{"formula": "InAlB2P4", "sg": "Pmm2", "xc": "PET-OMat-S (machine-learned potential)", "cell volume per atom [Å^3/atom]": 17.0}
{"formula": "Pt5InP", "sg": "P4/mmm", "xc": "MACE-MPA-0 (machine-learned potential)", "cell volume per atom [Å^3/atom]": 16.1}
{"formula": "PtNiAgAl3", "sg": "P4mm", "xc": "PBEsol", "cell volume per atom [Å^3/atom]": 14.0}
{"formula": "Ba2PbSnSe3S", "sg": "Pm", "case": "+1% [001] uniaxial strain", "xc": "PET-OMat-S (machine-learned potential)", "cell volume per atom [Å^3/atom]": 32.9}
{"formula": "InAl4P3As2", "sg": "R3m", "case": "at 1.5 gigapascals", "xc": "SevenNet-0 (machine-learned potential)", "cell volume per atom [Å^3/atom]": 22.4}
{"formula": "ordered AgBr1.5Cl0.5", "sg": "Pm", "xc": "BEEF-vdW", "remark": "doubtful: it relaxed to a cell whose proportions differ from the given one's by over 8%", "cell volume per atom [Å^3/atom]": 31.3}
{"formula": "ScMoN3", "sg": "Ama2", "xc": "PBEsol", "cell volume per atom [Å^3/atom]": 12.8}
{"formula": "Ga3SbN3As", "sg": "P3m1", "xc": "AM05", "cell volume per atom [Å^3/atom]": 15.5}
{"formula": "Ca2TaNO3", "sg": "Cmcm", "xc": "PBEsol", "cell volume per atom [Å^3/atom]": 13.5}
{"formula": "MgWSe4", "sg": "P2/c", "xc": "PET-OMat-S (machine-learned potential)", "cell volume per atom [Å^3/atom]": 24.2}
{"formula": "CoTe", "sg": "P63/mmc", "xc": "SOGGA", "cell volume per atom [Å^3/atom]": 16.4}
{"formula": "zinc-blende magnesium selenide", "case": "+2.4% equibiaxial strain in (111)", "xc": "PBEsol", "cell volume per atom [Å^3/atom]": 26.9}
{"formula": "ordered Hf0.2Ti0.8S2", "sg": "C2/m", "xc": "rVV10", "cell volume per atom [Å^3/atom]": 20.3}
{"formula": "Pb2Sn2HgS5", "sg": "Cm", "case": "+1.5% equibiaxial strain in (010)", "xc": "r2SCAN", "cell volume per atom [Å^3/atom]": 26.4}
{"formula": "ordered Mo0.75W0.25N", "sg": "P-6m2", "xc": "r2SCAN", "cell volume per atom [Å^3/atom]": 10.1}
{"formula": "PdIn2", "sg": "I4/mcm", "xc": "optB88-vdW", "cell volume per atom [Å^3/atom]": 21.1}
{"formula": "TaSiTe", "sg": "P4/nmm", "xc": "HSE06+D3(BJ)", "cell volume per atom [Å^3/atom]": 19.4}
{"formula": "Sc3HfCu2", "sg": "P4/mmm", "xc": "HSE06", "cell volume per atom [Å^3/atom]": 19.5}
{"formula": "barium calcium tungstate", "sg": "C2/m", "case": "-1% [001] uniaxial strain", "xc": "PET-OMat-S (machine-learned potential)", "cell volume per atom [Å^3/atom]": 15.4, "lab value": "unstrained Ba2CaWO6 (I4/m): volume = 14.81 Å³/atom (diffraction)"}
{"formula": "K3ClBr2", "sg": "P-3m1", "xc": "PBEsol", "cell volume per atom [Å^3/atom]": 33.5}
{"formula": "MgAgCuIn", "sg": "F-43m", "xc": "PBEsol", "cell volume per atom [Å^3/atom]": 17.0}
{"formula": "Na2MgZnB2N4", "sg": "C222", "xc": "PET-OMat-S (machine-learned potential)", "cell volume per atom [Å^3/atom]": 14.9}
{"formula": "chalcopyrite AIS", "sg": "I-42d", "case": "-4.5% equibiaxial strain in (001)", "xc": "PET-OMat-S (machine-learned potential)", "cell volume per atom [Å^3/atom]": 24.5, "lab value": "unstrained AgInS2 (I-42d): volume = 24.16 Å³/atom (diffraction)"}
{"formula": "Cu2AlGa3O8", "sg": "R-3m", "xc": "MACE-MPA-0 (machine-learned potential)", "cell volume per atom [Å^3/atom]": 10.5}